Computed values

Formula & Space group & Case & Theory & Remark & Result & measured \\
\hline
Ti$_{2}$Pt$_{2}$Pd$_{2}$InAl & P-4m2 & - & r2SCAN & - & lowest optical phonon at the zone centre (negative if imaginary) 39.33 cm⁻¹ & - \\
alpha-Sn & Fd-3m & +1% biaxial strain in the (110) plane & HSE06 & - & lowest optical phonon at the zone centre (negative if imaginary) 190.9 cm⁻¹ & - \\
wurtzite BeO & - & +2% biaxial strain in the (10-10) plane & DD-RSH-CAM & - & computed band gap 11.48 eV & unstrained BeO (P63mc): band gap 10.59 eV (ground-state structure, not zinc-blende; at Γ) \\
MgSnN2 & I41/amd & - & LAK & doubtful: it includes the strain energy of another functional's geometry & formation energy -0.37 eV/atom & - \\
SrMgMnPt$_{2}$ & I-4m2 & - & LDA & not the ground state & net magnetic moment 0.84 μB/atom & - \\
CaCu$_{2}$Sn$_{2}$ & C2/m & -1.5% uniaxial strain along [001] & r2SCAN & - & lattice constant a 10.99 Å; lattice constant b 4.238 Å; lattice constant c 4.732 Å; density 6.392 g/cm³; mean distance to the nearest neighbour 2.661 Å; shortest distance from Ca to its first shell of neighbours 3.103 Å & CaCu2Sn2 (C2/m): a = 10.943, b = 4.222, c = 4.834 Å (diffraction, on the paper's own axes) \\
Zr$_{2}$Sn & I4/mmm & - & PBEsol & - & elastic constant C13 82.93 GPa; elastic constant C33 141.1 GPa; elastic constant C44 73.45 GPa; Drude plasma energy (mean over directions) 2.962 eV; Drude plasma energy (in the basal plane) 2.581 eV; Drude plasma energy (along c) 3.604 eV & - \\
TiRu$_{2}$RhAl$_{2}$ & Cmmm & - & optB88-vdW & doubtful: it includes the strain energy of another functional's geometry & formation energy -0.83 eV/atom & - \\
Ca$_{2}$Cu$_{3}$Si & R-3m & - & r2SCAN & - & resistivity from phonons at 300 K (in the basal plane) 27.19 μΩ cm; resistivity from phonons at 300 K (along c) 18.32 μΩ cm; electron-phonon coupling constant λ 0.457; electrons' mean free path at 300 K 6.289 nm & - \\
YPd$_{2}$Cd & P6$_{3}$/mmc & at 9 GPa & r2SCAN & without LO-TO splitting & highest zone-center phonon frequency 200 cm-1 & - \\
InGa3Al2N6 & Cm & - & PBEsol & - & volume 11.7 Å³/atom & - \\
BaSrAu2Sn & C2 & - & PBEsol & - & computed band gap 0.00 eV & - \\
MgHg$_{3}$Te$_{4}$ & P-43m & - & r2SCAN & - & density 6.724 g/cm³; mean distance to the nearest neighbour 2.818 Å; lattice constant a 6.547 Å; mean distance from Hg to its 4 nearest neighbours 2.847 Å; mean distance from Mg to its 4 nearest neighbours 2.801 Å & - \\
Sr$_{2}$AgCuSe$_{4}$ & C2/m & - & r2SCAN & doubtful: the gap is so narrow that the bands may be crossed or inverted & computed smallest direct gap 0.566 eV & - \\
SrAg$_{2}$Ga & R-3m & - & r2SCAN & without LO-TO splitting & highest zone-center phonon frequency 166 cm-1 & - \\
KTlS$_{3}$ & Cmc2$_{1}$ & - & evGW@r2SCAN & - & computed smallest direct gap 2.464 eV & - \\